{"compound": "Pr₆O₈Se", "space_group": "P-31m", "method": "r2SCAN", "remark": "4f levels left out", "theoretical band gap [eV]": 3.4}
{"compound": "ZnCuPt₂", "space_group": "P4/mmm", "system": "element: Zn", "method": "PBEsol, harmonic", "lowest optical phonon at Γ (negative if imaginary) by PBEsol [cm⁻¹]": 102, "highest phonon at Γ without the LO shift by PBEsol [cm⁻¹]": 225, "lowest phonon among the waves that double the cell (negative if imaginary) by PBEsol [cm⁻¹]": 21, "most imaginary phonon (negative, or 0 if there is none) by PBEsol [cm⁻¹]": 0, "top of the phonon spectrum by PBEsol [cm⁻¹]": 235, "mean phonon frequency by PBEsol [cm⁻¹]": 143}
{"compound": "Hg₂Sb₄O₅Br₄", "space_group": "C2", "method": "HSE06", "theoretical band gap [eV]": 3.1}
{"compound": "rock salt europium sulphide", "space_group": "Fm-3m", "method": "r2SCAN", "largest atomic moment [μB]": 6.79, "magnetisation [T]": 1.61, "size of the spin polarisation at Fermi level [%]": 87, "lead of parallel spins over the best other order [meV per magnetic atom]": 27, "measured": "saturation magnetisation 1.49 T (0 K)"}
{"compound": "Nb₂O₂Cl₃F", "space_group": "C2", "method": "r²SCAN+rVV10", "formation energy [eV/atom]": -2.4}
{"compound": "B1 rubidium bromide", "method": "r²SCAN+rVV10, with polar phonons by Feynman's polaron", "mass of the electrons' large polaron [mₑ]": 0.772}
{"compound": "W2B7", "space_group": "P63/mmc", "method": "r2SCAN", "net magnetic moment [μB/atom]": 0.0}
{"compound": "CeLi₂N₂", "space_group": "P-3m1", "system": "temperature: 300", "method": "Boltzmann equation in r²SCAN", "mean lattice thermal conductivity in r2SCAN at 300 K [W/(m K)]": 7.44, "lattice thermal conductivity in its worst direction at 300 K by the Boltzmann equation in r2SCAN [W/(m K)]": 5.56, "ratio of the best direction's lattice thermal conductivity to the worst's at 300 K by the Boltzmann equation in r2SCAN": 1.51, "mean width of the phonons, as a share of their frequency, in r2SCAN at 300 K [%]": 5.1, "share of the lattice thermal conductivity that is tunnelling between modes at 300 K by the Boltzmann equation in r2SCAN [%]": 5}
{"compound": "LaBa₄SbTe₄", "space_group": "I4/mmm", "method": "HSE06", "theoretical least direct gap [eV]": 0.71}
{"compound": "InTi₃H₃", "space_group": "Pm-3n", "method": "r2SCAN", "net magnetic moment [μB/atom]": 0.2}
{"compound": "platinum diphosphide", "space_group": "C2/c", "method": "r2SCAN", "volume [Å³/atom]": 17, "measured": "PtP2 (Pa-3): volume 15.40 Å³/atom (diffraction)"}
{"compound": "GaTi₃", "space_group": "I4/mmm", "method": "r2SCAN", "volume [Å³/atom]": 16, "measured": "GaTi3 (P63/mmc): volume 16.54 Å³/atom (diffraction)"}
{"compound": "Pd₂RuPa", "space_group": "P4/mmm", "method": "PBEsol", "volume [Å³/atom]": 16}
{"compound": "Cu₂SrLiP₂", "space_group": "P-3m1", "method": "r2SCAN", "volume [Å³/atom]": 16}
{"compound": "La₂PbS₄", "space_group": "I-42d", "method": "r²SCAN, of the electrons alone, at long wavelengths", "birefringence": 0.047, "refractive index": 2.902}
{"compound": "LiLaPbSi", "space_group": "Cmcm", "method": "r2SCAN", "volume [Å³/atom]": 23}
{"compound": "LiOH", "space_group": "P4/nmm", "method": "HSE06+D3", "theoretical band gap [eV]": 6.3}
{"compound": "GaZnCa", "space_group": "P6₃/mmc", "method": "PBEsol", "theoretical band gap [eV]": 0.0}
{"compound": "Sn5SiO4(PO4)2", "space_group": "Cc", "method": "r²SCAN+rVV10", "bulk modulus [GPa]": 20}
{"compound": "double half-Heusler NiFeTi₂Sb₂", "method": "HSE06", "theoretical band gap [eV]": 1.1}
{"compound": "khatyrkite (copper dialuminide)", "method": "r²SCAN, from the optical spectrum", "plasma energy of the free electrons [eV]": 8.73}
{"compound": "LaB2C2", "space_group": "P4/mbm", "method": "r2SCAN", "rise of pressure for each kelvin at fixed volume and 300 K by r2SCAN [MPa/K]": 2.35}
{"compound": "rubidium germanium triiodide", "space_group": "Cc", "method": "r²SCAN+rVV10", "largest coupling of a shear thickness vibration [%]": 30.6, "largest transverse coefficient e31,f of a clamped film [C/m²]": 0.66, "largest harvesting figure e31,f²/ε [GPa]": 3.8}
{"compound": "CdLi₂F₄", "space_group": "Cmmm", "method": "r2SCAN", "theoretical band gap [eV]": 4.9}
{"compound": "Yb2Pd2In", "space_group": "P4/mbm", "method": "r2SCAN", "density [g/cm³]": 10.27, "energy above competing phases [meV/atom]": 1, "cohesive energy [eV/atom]": 3.76, "states at Fermi level [per eV per atom]": 0.82}
{"compound": "La4RuCuI2", "space_group": "R-3m", "method": "r2SCAN", "formation energy [eV/atom]": -0.8}
{"compound": "NaSn2", "space_group": "P4/nmm", "method": "r2SCAN", "net magnetic moment [μB/atom]": 0.0}
{"compound": "BaInGa3", "space_group": "I4mm", "method": "r2SCAN", "density [g/cm³]": 6.26, "energy above competing phases [meV/atom]": 30, "cohesive energy [eV/atom]": 3.07, "states at Fermi level [per eV per atom]": 0.30}
{"compound": "B₂SO₆", "space_group": "C2", "method": "r²SCAN+rVV10", "static dielectric constant": 5}
{"compound": "Mg5Ga3", "space_group": "C2/m", "method": "r2SCAN", "net magnetic moment [μB/atom]": 0.0}
{"compound": "TlBiO2", "space_group": "C2/c", "method": "r2SCAN", "formation energy [eV/atom]": -1.1}
{"compound": "calcite-type iron(III) borate", "method": "r2SCAN", "density [g/cm³]": 4.26, "energy above competing phases [meV/atom]": 1, "cohesive energy [eV/atom]": 5.99, "measured": "density 4.28 g/cm³ (trigonal, 298 K, X-ray density)"}